First-principles data

monoclinic Ca2CrRuO6 (calcium chromium ruthenium oxide) in P21/c / r2SCAN+rVV10 / magnetization M: 0.00 μ_B/atom
tetragonal LaCuAl3 intermetallic in I4mm / GGA-PBE / density ρ: 4.75 g/cm^3 / ΔE vs. competing phases: -31 meV per atom / cohesive energy per atom: 4.09 eV/atom / density of states at the Fermi level: 0.29 per eV per atom
β-Mg3As2 in P-3m1 / r²SCAN / cell volume per atom: 21.2 Å³/atom; vs experiment: Mg3As2 (Pn-3m): volume = 22.70 Å³/atom (diffraction)
BiRhS in P213 / HSE / calculated minimum direct energy gap: 1.32 eV
rhombohedral Gd2RhPd3Sn2 intermetallic in R3m / GGA-PBE / formation energy per atom: -0.79 eV/atom
monoclinic ZrTiN2Cl2 in P21/m / r2SCAN+rVV10 / formation energy per atom: -1.99 eV/atom
tetragonal Li4Ta5Os5Al2 intermetallic in I-42m / GGA-PBE / magnetization M: 0.00 μ_B/atom
orthorhombic vanadium(III) oxyfluoride in Pnma / r2SCAN+U / magnetization M: 0.67 μ_B/atom